Cd-Zr-Ni-In compound CdZrNi<sub>2</sub>In (Cmmm, no. 65); PET-OMat-S (machine-learned potential); mean atomic volume 17.4 Å3/atom
Ge<sub>4</sub>SnSiN<sub>8</sub> (R3m, no. 160); PBE; mean atomic volume 10.5 Å3/atom
GaAl5P6 (Pmm2); PET-OMAD-S (machine-learned potential); mean atomic volume 20.4 Å3/atom
SnGeSc₂In₂Se₈ (C222); PET-OMAD-S (machine-learned potential); mean atomic volume 24.2 Å3/atom
Hf<sub>2</sub>SSe<sub>2</sub>Te (Cm, no. 8); PBE+D3(BJ); mean atomic volume 25.1 Å3/atom
SnGe<sub>3</sub>Se<sub>4</sub> (Pm-3m, no. 221); LDA; mean atomic volume 22.1 Å3/atom
4H-silver (P6<sub>3</sub>/mmc, no. 194); SCC-DFTB (tight binding); mean atomic volume 19.3 Å3/atom [experimental value: volume = 18.04 Å³/atom (diffraction)]
CdZnSe<sub>2</sub> (cadmium zinc selenide) (P-4m2, no. 115); PBEsol; mean atomic volume 25.2 Å3/atom
La-Ag-Mg-In compound La<sub>4</sub>Ag<sub>8</sub>MgIn<sub>3</sub> (Pm-3m, no. 221); PET-MAD-S 1.6 (machine-learned potential); mean atomic volume 23.4 Å3/atom
anatase (titanium dioxide); SevenNet-0 (machine-learned potential); mean atomic volume 11.7 Å3/atom [experimental value: volume = 12.01 Å³/atom (diffraction)]
beta-gallium selenide; LDA; mean atomic volume 23.6 Å3/atom [experimental value: volume = 24.13 Å³/atom (diffraction)]
Mn-Cu-In compound MnCuIn<sub>4</sub> (I422, no. 97); PBEsol (remark: not the ground state); mean atomic volume 19.6 Å3/atom